With PBEsol, we obtain for LaNi (Cmcm) a mean atomic volume of 21.7 Å³/atom.

Calculations on cubic Ta (tantalum) (Im-3m) with LDA yield a mean atomic volume of 17.2 Å³/atom. In experiments on it, the volume is 18.06 Å³/atom (diffraction).

With PBEsol, we obtain for tetragonal TaZr2C3 (I4/mmm) a mean atomic volume of 12.1 Å³/atom.

With Buckingham (force field), we obtain for anatase (titanium dioxide) a mean atomic volume of 11.3 Å³/atom. In the lab, it shows a volume of 11.17 Å³/atom (diffraction).

Calculations on AlB2-type MgB2 (P6/mmm) (at 20 GPa) with PBEsol yield a mean atomic volume of 8.5 Å³/atom. When MgB2 (P6/mmm) at ambient pressure is measured, the volume is 9.68 Å³/atom (diffraction).

Calculations on In3GaN4 (P-4m2) with PBEsol yield a mean atomic volume of 14.4 Å³/atom.

Calculations on trigonal Sn2CuAg (P-3m1) with PBEsol yield a mean atomic volume of 20.3 Å³/atom.

With r2SCAN, we obtain for fluorite-type platinum dialuminide (Fm-3m) (+4.5% isotropic strain within the (110) plane) a mean atomic volume of 17.6 Å³/atom. In experiments on unstrained PtAl2 (Fm-3m), the volume is 17.20 Å³/atom (diffraction).

Calculations on rhombohedral MoSeTe (R3m) with PET-OMat-S+D3(BJ) (machine-learned potential) yield a mean atomic volume of 21.8 Å³/atom.

With PBE, we obtain for C15 Ir2Y a mean atomic volume of 18.1 Å³/atom. Experiment gives it a volume of 17.58 Å³/atom (diffraction).

With PBE, we obtain for tetragonal HgBeS2 (P-4m2) a mean atomic volume of 19.9 Å³/atom.

With PET-MAD-S 1.6 (machine-learned potential), we obtain for zinc blende gallium antimonide (-1.2% isotropic strain within the (001) plane) a mean atomic volume of 28.6 Å³/atom.

Calculations on hexagonal LiI (lithium iodide) (P6_3/mmc) with PET-OMAD-S (machine-learned potential) yield a mean atomic volume of 25.5 Å³/atom. When LiI (Fm-3m) is measured, the volume is 27.00 Å³/atom (diffraction).

With PBE, we obtain for rock salt lanthanum monotelluride (under 3 GPa) a mean atomic volume of 32.5 Å³/atom. Experimentally, LaTe (Fm-3m) at ambient pressure has a volume of 33.11 Å³/atom (diffraction).

Calculations on cubic TiOS (P2_13) with PET-OMAD-S (machine-learned potential) yield a mean atomic volume of 12.9 Å³/atom.

With r2SCAN, we obtain for trigonal Mg3Sb2 (magnesium antimonide) (P-3m1) a mean atomic volume of 26.2 Å³/atom. In the lab, Mg3Sb2 (P-3m1) shows a volume of 26.18 Å³/atom (diffraction).